* antimony trifluoride (Pnma, no. 62): DFT-HSE06 theoretical E_gap 6.29 eV; vs observed: SbF3 (Ama2): optical gap 4.3 eV (UV-vis-NIR absorption edge)
* Fe2Pt3Cu2 (Cmmm, no. 65): DFT-r2SCAN ε″ (interband, 0.5 eV) 66, ε″ (interband, 0.75 eV) 51, ε″ (interband, 1 eV) 38, ε″ (interband, 1.25 eV) 35, ε″ (interband, 1.5 eV) 30, ε″ (interband, 2 eV) 24